Within r²SCAN, ordered CuGa₀.₅Al₀.₅S₂ [I4̄, #82] is found to have a computed energy gap of 1.68 eV.

Ca₄OI₆ [P6₃mc, #186] was studied in r²SCAN, where its computed energy gap equals 3.80 eV.

Within r²SCAN, TlPb₃SeS₃ [Pm3̄m, #221] is found to have a computed energy gap of 0.00 eV.

Within HSE06, Ag2CrO4 [Pnma] is found to have a computed energy gap of 2.39 eV. Experiment gives it a band gap of 1.75 eV (powder).

Pb₂MgTeO₆ [R3̄, #148] was studied in HSE06, where its computed energy gap equals 4.18 eV.

Within HSE06, Na₅AuSe₁₂ (sodium gold selenide) [P2₁, #4] is found to have a computed energy gap of 1.53 eV.

LiBH4 [F-43m] was studied in HSE06, where its computed energy gap equals 7.95 eV.

Within DD-r2SCANH with spin-orbit coupling, antifluorite sodium telluride is found to have a computed energy gap of 3.66 eV.

Within HSE06, niobium pentoxide (Nb₂O₅) [P2/m, #10] is found to have a computed energy gap of 3.24 eV. In experiments on Nb2O5 (phase not stated), the band gap is 3.4 eV (n-type).

Within HSE06, CH3NH3SnI3 [Pm] is found to have a computed energy gap of 0.85 eV.

NaSrBiI2 [P4/nmm] was studied in r2SCAN+rVV10, where its computed energy gap equals 0.00 eV.

LuHgSI [Pmmn, #59] was studied in HSE06, where its computed energy gap equals 1.82 eV.

Within GW (G0W0 from r2SCAN), RhSeCl [P63mc] is found to have a computed energy gap of 2.23 eV. In experiments on RhSeCl (P63mc), the band gap is 1.4 eV (powder, 295 K, transmission EELS onset).

Sr₂Zr(CN₂)₄ [Pmna, #53] was studied in HSE06, where its computed energy gap equals 3.58 eV.

Within r2SCAN+rVV10, cesium hexafluoroplatinate(IV) (Cs₂PtF₆) [P3̄m1, #164] is found to have a computed energy gap of 3.27 eV.

BaAcTe₂ (barium actinium telluride) [P6₃/mmc, #194] was studied in PBEsol, where its computed energy gap equals 0.00 eV.

rhombohedral potassium iodate was studied in HSE06, where its computed energy gap equals 3.63 eV. In experiments on KIO3 (P1), the optical gap is 4.02 eV (single crystal, 298 K, optical absorption edge).

the Sc-Hf-Mo compound Sc₂HfMo [Fm3̄m, #225] was studied in PBEsol, where its computed energy gap equals 0.00 eV.

Within r²SCAN, Pr2CoScO6 [P21/c] (remark: 4f levels left out) is found to have a computed energy gap of 2.08 eV.

CuScAlO₄ (copper scandium aluminum oxide) [Cm, #8] was studied in r²SCAN, where its computed energy gap equals 0.00 eV.

Cs3Rb2ThP3 [C2/m] was studied in HSE06, where its computed energy gap equals 1.69 eV.

Within HSE06, Th₂ZrN₃Br₃ [Pmmn, #59] is found to have a computed energy gap of 1.29 eV.

Within DD-r2SCANH with spin-orbit coupling, cadmium hydroxybromide (Cd(OH)Br) [P6₃mc, #186] is found to have a computed energy gap of 3.82 eV.

NaSrNiGa [Cmcm] was studied in r²SCAN, where its computed energy gap equals 0.00 eV.

K6MgO4 [P63mc] was studied in HSE06, where its computed energy gap equals 3.15 eV.

Within r²SCAN, UReB₄ (uranium rhenium boride) [Cmmm, #65] is found to have a computed energy gap of 0.00 eV.

LaTcSiH [P4/nmm, #129] was studied in r²SCAN, where its computed energy gap equals 0.00 eV.

Th₂MoC₂ (thorium molybdenum carbide) [P2₁/m, #11] was studied in r²SCAN, where its computed energy gap equals 0.00 eV.

Within HSE06+D3, PbSnI₄ (lead tin iodide) [Pmm2, #25] is found to have a computed energy gap of 1.70 eV.

KNO [P2₁/c, #14] was studied in HSE06, where its computed energy gap equals 4.03 eV.

LiHgCO₃ [P1̄, #2] was studied in HSE06, where its computed energy gap equals 3.60 eV.

Within HSE06, CsTeSe [Cm, #8] is found to have a computed energy gap of 2.07 eV.